DFT results

| formula | space group | case | measured | method | result |
|---|---|---|---|---|---|
| Cd2Pt | P4/mmm | - | - | phonons alone in PBEsol, at 300 K | mean free path of electrons at 300 K 21.7 nm |
| WMo2Te2O15 | Cc | - | - | r2SCAN meta-GGA | density 5.90 g/cm³; energy above competing phases 24 meV/atom |
| KCsO | P4/nmm | - | - | G0W0 from r2SCAN, before the exciton | calculated band gap by G0W0, before the exciton 3.41 eV |
| WSnCu6Se8 | F-43m | - | - | r2SCAN meta-GGA | volume 22.5 Å³/atom |
| Ta2Zn2Mg2O9 | P3c1 | - | - | r2SCAN+rVV10 | net magnetic moment 0.00 μB/atom |
| CsHBr2 | Cmce | - | - | r2SCAN+rVV10 | volume 36.1 Å³/atom |
| Cd4BaAs3 | R-3m | wavelength: 1550, thickness: 10 | - | r2SCAN meta-GGA | least plasma energy over polarisations 1.31 eV; ratio of the second-greatest to the greatest of the three principal plasma energies 1; width of the clear window above the lowest plasmon 0.00 eV; reflectance at 1550 nm 70 %; plasmonic quality −ε1/ε2 at 1550 nm 1.13; lightness L* 67 |
| Rb2CdIn4As | P4/nmm | - | - | DFT (PBEsol) | volume 30.1 Å³/atom |
| thortveitite-type Y2Si2O7 | - | - | Y2Si2O7 (phase not stated): refractive index = 1.744 (at 589 nm, greatest principal value) | r2SCAN, of the electrons alone, at long wavelengths | refractive index 1.748; birefringence 0.063 |
| Nb4AsPTe4 | P-3m1 | - | - | r2SCAN+rVV10 | volume 23.4 Å³/atom |
| Mo2C | P-31m | - | - | DFT (PBEsol) | resistivity at 300 K of a square wire 8 nm wide 50.3 μΩ cm |
| Tl4Hg3 | I-43d | - | - | r2SCAN+rVV10 | formation energy 0.00 eV/atom |
| ZnZrN2 | R-3m | - | - | r2SCAN+D4 | calculated Kane energy of the transition across the least direct gap 3.77 eV; calculated height of the onset of absorption above the band gap 0.65 eV |
| NbZrC2 | R-3m | - | - | r2SCAN meta-GGA | volume 12.1 Å³/atom |
| Nb2BC | Cmcm | - | - | DFT (PBE) | net magnetic moment 0.00 μB/atom |
| Sr2PtN | Cmcm | - | - | r2SCAN, from the Fermi surface | mean plasma frequency 2.48 eV |
| NiTe | R-3m | - | NiTe (P63/mmc): volume = 18.45 Å³/atom (diffraction) | r2SCAN+rVV10 | volume 19.7 Å³/atom |
| AgCs3Ge4 | Pmmn | - | - | r2SCAN meta-GGA | formation energy -0.27 eV/atom |
| SnKF3 | R3c | - | - | DFT (PBEsol) | density 3.71 g/cm³ |
| AuAlTe2 | I-42d | - | - | r2SCAN meta-GGA | volume 30.0 Å³/atom |
| IrZr2 | I4/mcm | - | band gap = 0 eV (a metal, no gap) | DFT-LDA | calculated band gap 0.00 eV |
| UTm2SrO7 | Cmcm | - | - | r2SCAN meta-GGA | volume 14.3 Å³/atom |
| BaRa | R-3m | - | - | r2SCAN meta-GGA | density 4.28 g/cm³; cohesive energy 1.72 eV/atom |
| Tl2Ti2C | P-3m1 | - | - | r2SCAN meta-GGA | volume 17.4 Å³/atom |
| Sn4P3 | R-3m | - | - | r2SCAN, with a core hole | mean Sn 3d5/2 binding energy with a core hole 485.27 eV; range of the Sn 3d5/2 binding energies over the sites 0.11 eV |
| NaH | P63/mmc | carriers: holes | - | PBEsol, with the gap widened to HSE06's | electronic permittivity with the gap widened to HSE06's 2.6; static permittivity with the gap widened to HSE06's 6.8 |
| ZrRbSF3 | Pmma | - | - | the Bethe-Salpeter equation (on r2SCAN's bands) | binding energy of the lowest singlet exciton by the Bethe-Salpeter equation 0.846 eV; height of the first bright exciton above the lowest singlet 0.000 meV; separation of the lowest singlet from the first that isn't dark 0.000 meV; total oscillator strength of the first bright exciton 1.43 per nm³; best-polarised oscillator strength of the first bright exciton 4.3 per nm³; height of the lowest singlet exciton above the lowest triplet 181.3 meV |
| InCdLa | P63mc | - | - | DFT (PBEsol) | phonon-limited resistivity at 300 K 37.5 μΩ cm |
| CuLiCN2 | Pccm | - | - | r2SCAN meta-GGA | volume 12.7 Å³/atom |
| Pt3Li5B | P-62m | - | - | r2SCAN meta-GGA | formation energy -0.54 eV/atom |
| LaSiH | Cmcm | - | - | r2SCAN meta-GGA | formation energy -0.81 eV/atom |
| Hg2O | C2/c | - | - | rev-vdW-DF2 | density 11.71 g/cm³; energy above competing phases 30 meV/atom |